According to DFT-PBEsol, Ti4CO in P2/m, no. 10 has a mean distance d_avg of the 3 nearest atoms from the Ti site of 2.100 Å.
According to DFT-PBEsol, Cd4SSe2Te in P4mm, no. 99 has a min. optical phonon freq. at Γ (imag. as negative) of 27.39 cm^-1.
At the hybrid DFT (HSE06) level, NbTaTi2N4 in I4/mmm, no. 139 shows a formation enthalpy of -1.42 eV/atom.
At the r²SCAN+rVV10 level, Sc2Zr4C3 in C2/m, no. 12 shows a formation enthalpy of -0.72 eV/atom.
According to DFT-PBEsol, ZnAgCa4 in P4/mmm, no. 123 (remark: without LO-TO splitting) has a highest optical phonon frequency at Γ of 178 cm^-1.
According to vdW-DF3-opt2, tungstenite (tungsten disulphide) in P63/mmc, no. 194 has a volume per atom of 17.9 Å3/atom. When it is measured, the volume is 17.68 Å³/atom (diffraction).
At the DFT-PBEsol level, AuSrBaSb in F-43m, no. 216 shows a calculated min. direct gap of 0.869 eV.
At the DFT (r2SCAN) level, PdLiKF6 in P312, no. 149 (remark: doubtful) shows a harmonic average of the effective mass of holes over crystal directions of 6.931 m0.
At the PET-OMAD-S (machine-learned potential) level, Al2RhTi in P4/mmm, no. 123 shows a formation enthalpy of -0.71 eV/atom.
At the DFT-PBEsol level, Cu5Si in R32 shows a volume per atom of 11.4 Å3/atom.
At the hybrid DFT (HSE06) level, LuCaNaH6 in P-6, no. 174 (at 5 gigapascals) shows a calculated Eg of 4.26 eV.
At the MN15-L level, GaAuS2 in P42/m, no. 84 shows a harmonic average of the effective mass of holes over crystal directions of 0.978 m0.